DFT results

RbCdCl3 (P6_3/mmc), -1.5% biaxial strain in the (10-10) plane by r²SCAN+D3(BJ)-ATM+SOC → volume 27.8 Å³/atom; vs expt.: unstrained RbCdCl3 (Pnma): volume = 26.90 Å³/atom (diffraction)